DFT results

At the LDA level, PbSnS3 (space group Pm-3m) (at 12 GPa) shows a cell volume per atom of 21 Å³/atom.
According to PET-OMAD-S (machine-learned potential), MgHg3Se4 (space group Pc) has a cell volume per atom of 28 Å³/atom.
At the PET-OMat-S (machine-learned potential) level, AuCuIn2Bi4 (space group P3m1) (+0.5% biaxial strain in the (0001) plane) shows a cell volume per atom of 29 Å³/atom.
According to r2SCAN, CrMoO6 (space group P4/mmm) has a cell volume per atom of 13 Å³/atom.
At the r2SCAN level, Ni8In (space group I4/mmm) (spins antiparallel between neighbouring (001) planes) shows a cell volume per atom of 11 Å³/atom.
At the r2SCAN+SOC level, Hf2NbTl (space group Cmcm) shows a cell volume per atom of 21 Å³/atom.
At the r2SCAN level, AlBiO3 (space group C2/m) shows a cell volume per atom of 12 Å³/atom.
According to MACE-MPA-0 (machine-learned potential), D019 WIr3 (-1.6% (11-20) biaxial strain) has a cell volume per atom of 14 Å³/atom. Measurements on unstrained WIr3 (P63/mmc) find a volume of 14.35 Å³/atom (diffraction).
At the PET-OMat-S (machine-learned potential) level, Hf3TiFe8 (space group R3m) shows a cell volume per atom of 14 Å³/atom.
According to rev-vdW-DF2, YClAt2 (space group R3m) has a cell volume per atom of 36 Å³/atom.
At the HSE06+D3(BJ) level, C13H16Ru (space group P-1) (at 6 GPa) (remark: doubtful: the cell isn't fully relaxed) shows a cell volume per atom of 7 Å³/atom. As measured, C13H16Ru (P-1) at ambient pressure has a volume of 8.54 Å³/atom (100 K, diffraction).
At the rVV10 level, C3H3IO2 (space group Cmce) (2 GPa) shows a cell volume per atom of 12 Å³/atom. Measurements on C3H3IO2 (Cmce) at ambient pressure find a volume of 13.97 Å³/atom (213 K, diffraction).